Task: estimate the GGA-PBE result for a neutral Cu antisite on the Ta site in TaCu (space group R-3m) (32-atom supercell, Cu-rich conditions).
Answer: formation enthalpy 0.4 eV

Q: What does rev-vdW-DF2 give for Sn substituting for Pt in PtPdS4 (space group P2/m) (1 in 4)?
A: The DOS within ~0.4 eV of E_F is 0.204 states/eV per atom.

Q: What does rVV10 give for Se substituting for Te in WZrS2Te2 (space group P-6m2) (1 in 8)?
A: The cell parameter a is 3.582 Å, the unit-cell parameter c is 13.08 Å, the mean dopant–neighbour distance over the 3 closest atoms is 2.586 Å and the ΔV_atom/V_atom is -1.141 %.

Task: estimate the revPBE+D3 result for the GaAlN2(010) surface (space group Cm) (6.3 Å thick layer) (remark: doubtful: it includes the strain energy of another functional's geometry).
Answer: surface energy 2.4 J/m^2

Task: estimate the LDA result for the TiIrSi2(010) surface (space group Pmc2_1) (9.3 Å thick layer) (remark: doubtful: it includes the strain energy of another functional's geometry).
Answer: surface energy 2.0 J/m^2

Q: What does revPBE give for potassium bromide (space group Pm-3m)?
A: The calculated bandgap is 4.4 eV.
Measurements on KBr (phase not stated) find a band gap of 7.4 eV (from Wannier series limit, n=1 and 2 lines, optical exciton series).

Q: What does r2SCAN+D3(BJ)-ATM+SOC give for the ZrTa(010) surface (space group Cmmm) (9.5 Å thick layer) (remark: doubtful)?
A: The density of states at the Fermi level is 1.435 states/eV per atom.

Q: What does r2SCAN+D3(BJ) give for the Ga3Al2P2As3(100) surface (space group Imm2) (8.0 Å thick layer)?
A: The calculated minimum vertical band gap is 1.536 eV.

Q: What does r²SCAN give for a neutral Sb antisite on the As site (site 1 of 2) in In4PAs2Sb (space group P3m1) (relative to the pure elements, supercell of 32 atoms)?
A: The formation enthalpy is 0.5 eV.

Task: estimate the LAK result for H2MnO2 (space group C2/m).
Answer: maximum local spin moment 4.556 Bohr magnetons
Experimentally, H2MnO2 (P-3m1) has an ordered moment of 4.95 μB (powder, for Mn, low-temperature magnetic structure determination).

Task: estimate the GGA-PBEsol result for an atomically thin sheet of In2Al3GaSe4S2.
Answer: alloy formation energy referenced to the corresponding InGa2Se2S and InAl2Se2S sheets -3.370 meV/atom

Q: What does optB86b-vdW give for the (001) surface of PdSe2 (space group Pa-3) (12.5 Å film) (remark: doubtful: it includes the strain energy of another functional's geometry)?
A: The surface energy is 0.5 J/m^2.